Simulation summary

Task: estimate the PET-OMat-S (machine-learned potential) result for Fe2CoNi (No. 123).
Answer: formation energy 0.01 eV per atom

Q: What does rev-vdW-DF2 give for Ge2BiGaTe5 (No. 156)?
A: The formation energy is -0.14 eV per atom.

Q: What does DFT-PBE give for Y3Sc2InN6 (No. 156)?
A: The formation energy is -1.41 eV per atom.

Task: estimate the DFT (LDA) result for CuCo2Pd (No. 99).
Answer: formation energy 0.07 eV per atom

Q: What does PET-OMAD-S (machine-learned potential) give for Ga2NP (No. 156)?
A: The formation energy is -0.28 eV per atom.

Q: What does DFT-PBEsol give for LaCuTa2O7 (No. 119)?
A: The formation energy is -2.71 eV per atom.

Task: estimate the MACE-MPA-0 (machine-learned potential) result for WCo2Al (No. 123).
Answer: formation energy -0.30 eV per atom

Task: estimate the r²SCAN+rVV10 result for SnGeTe4 (No. 164) (remark: doubtful: it includes the strain energy of another functional's geometry).
Answer: formation energy -0.03 eV per atom

Q: What does DFT-r2SCAN give for ZrSnS4 (No. 65)?
A: The formation energy is -1.03 eV per atom.

Q: What does DFT-PBEsol give for In3PAs2 (No. 25)?
A: The formation energy is -0.19 eV per atom.

Task: estimate the DFT-PBE result for Y2Pt2AsSb (No. 160).
Answer: formation energy -1.17 eV per atom

Q: What does DFT-PBE give for Cd2HgS2Se (No. 44) (remark: doubtful: it includes the strain energy of another functional's geometry)?
A: The formation energy is -0.48 eV per atom.

Q: What does PBE+D3(BJ) give for silicon(IV) sulfide (SiS2) (No. 14)?
A: The formation energy is -0.75 eV per atom.
Experimentally, SiS2 (Ibam) has a formation enthalpy of -250.6 kJ/mol (298 K).

Task: estimate the DFT-PBE result for germanium(II) selenide (GeSe) (No. 216) (remark: doubtful: it includes the strain energy of another functional's geometry).
Answer: formation energy 0.01 eV per atom
Experimentally, GeSe (Pnma) has a formation enthalpy of -50.3 kJ/mol (298.15 K, fluorine combustion calorimetry).

Q: What does DFT-PBE give for Al5P4As (No. 44)?
A: The formation energy is -0.60 eV per atom.

Task: estimate the PET-OMat-S (machine-learned potential) result for stannic sulfide (SnS2) (No. 227).
Answer: formation energy -0.38 eV per atom
Measurements on SnS2 (P-3m1) find a formation enthalpy of -153.6 kJ/mol (298 K).

Task: estimate the WC result for V5B2Si (No. 140) (remark: doubtful: it includes the strain energy of another functional's geometry).
Answer: formation energy -0.71 eV per atom

Task: estimate the DFT (LDA) result for TiVO3 (No. 161) (remark: not the ground state).
Answer: formation energy -3.02 eV per atom

Q: What does vdW-DF give for Mg2CdSnO4 (Pmm2)?
A: The formation energy is -1.78 eV per atom.

Q: What does PBE+D3(BJ) give for InGa2PSb2 (P3m1) (remark: doubtful: it includes the strain energy of another functional's geometry)?
A: The formation energy is -0.08 eV per atom.

Q: What does DFT-PBE give for GeSiC2 (No. 122)?
A: The formation energy is 0.05 eV per atom.

Q: What does DFT-PBE give for Tb3Ni5Ga (No. 74)?
A: The formation energy is -0.43 eV per atom.

Q: What does DFT-PBE give for B2 nickel monosilicide?
A: The formation energy is -0.28 eV per atom.
Experiment gives NiSi (Pnma) a formation enthalpy of -20.5 kcal/mol (298 K, listed as formation energy).

Q: What does MACE-MPA-0 (machine-learned potential) give for strontium disilicide (SrSi2) (No. 166)?
A: The formation energy is -0.32 eV per atom.
Experimentally, SrSi2 (I41/amd) has a formation enthalpy of -120.9 kJ/mol (298 K, Knudsen effusion mass spectrometry and weight loss).

Q: What does DFT-r2SCAN give for TiTaW2N4 (P3m1) (remark: doubtful: it includes the strain energy of another functional's geometry)?
A: The formation energy is -0.67 eV per atom.

Q: What does DFT-r2SCAN give for Ni2CuAl (No. 156)?
A: The formation energy is -0.33 eV per atom.
As measured, Ni2CuAl (alloy, Pm-3m) has a formation enthalpy of -155.6 kJ/mol (high-temperature direct reaction calorimetry).

Task: estimate the DFT-PBE result for CuAu-ordered GaInP2.
Answer: formation energy -0.30 eV per atom

Q: What does PBE+D3(BJ) give for In2TeSe (No. 8) (ordered Cm structure with 48% unlike-atom pairs)?
A: The formation energy is -0.36 eV per atom.

Task: estimate the optB88-vdW result for Pt2Cd3Sn (R3m).
Answer: formation energy -0.26 eV per atom

Q: What does PBE+D3(BJ) give for SnPtSe4 (No. 10)?
A: The formation energy is -0.39 eV per atom.

Q: What does MACE-MPA-0 (machine-learned potential) give for CuZr (R-3m)?
A: The formation energy is 0.14 eV per atom.

Task: estimate the DFT-r2SCAN result for LuYTa2O8 (No. 5).
Answer: formation energy -3.54 eV per atom